Crystal; Symmetry; Case; Theory; Calculated smallest direct gap [eV]; expt.
Mg₂ZnHgSTe₃; Pmm2, #25; (001) plane strained biaxially by +0.5%; DFT-PBEsol; 0.620; -
GaAlS₃; R32, #155; -; HSE06@PBE; 2.446; -
SbP; -; sheet, both in-plane lattice constants changed by +4.5%; DFT-PBE; 0.384; -
SnZrO₃; P4mm, #99; -; HSE06@PBE; 3.021; -
SrAl₂ZrO₆; I-42m, #121; -; HSEsol; 4.266; -
ordered Ga₀.₅Al₀.₅N; R3m, #160; -; DFT-PBE; 2.524; -
stishovite (SiO2); P42/mnm; -2.4% uniaxial strain along [110]; DFT-PBEsol; 5.504; unstrained SiO2 (P42/mnm): optical gap = 8.75 eV (single crystal, 290 K, optical absorption threshold)
ordered Sn₀.₅Si₀.₅C; R3m, #160; at the lattice parameters of PbSiC₂; GW (G₀W₀@PBE); 2.531; -
Ba₂SrHfTi₂O₉; Cmmm, #65; (001) plane strained biaxially by -2%; DFT (r2SCAN); 2.676; -
SnSiO4; Pc; +3% uniaxial strain along [010]; HSE06@PBE; 5.163; -
ScSbSe₂Te; R3m, #160; uniaxial strain ε = +0.75% along [1-100]; HSEsol; 0.724; -
Sc2InN3; I4/mmm; -1.5% biaxial strain in the (001) plane; HSE03; 1.409; -
MgCl₂; P4₂/mnm, #136; (001) plane strained biaxially by +1%; DFT-PBE; 4.476; unstrained MgCl2 (R-3m): band gap = 9.2 eV
Bi₄PO₄I; C2/m, #12; -; hybrid DFT (HSE06); 1.010; -
Sn5S2SeTe2; I4mm; at 1.5 GPa; DFT (LDA); 0.256; -
BaSrTi₂O₆; Imm2, #44; +1.5% equibiaxial strain in (001), other strain components zero; DFT-PBEsol; 2.091; BaSrTi2O6 (alloy, Pm-3m): smallest direct gap = 3.96 eV (film, optical transmittance)
Cd₂SnGeO₆; R3, #146; at the lattice parameters of Zn₂SnGeO₆; HSE06@PBE; 3.350; -
Hg₂Nb₂O₇ pyrochlore; -; (001) plane strained biaxially by +1%; HSE06+D3(BJ)-ATM; 2.580; -
KLaHf₂O₆; I-42m, #121; uniaxial strain ε = +1.5% along [001]; HSE06@PBE; 6.081; -
Al3NAs2; I-4m2; -; HSE06@PBE; 0.985; -
GeSnS₂Se₂; -; sheet; DFT-PBEsol; 0.362; -
Sn₃S₄Se₂; -; sheet; GLLB-SC; 1.976; -
ordered Cd₀.₅Zn₀.₅Se; P3m1, #156; at the lattice parameters of CdZnS₂; DFT-PBEsol; 0.840; unstrained Cd0.5Zn0.5Se (alloy, F-43m): band gap = 2.1 eV (experimental value quoted from Adachi's 2009 compilation)
BiAlS₃; R3c, #161; -; PW91; 1.781; -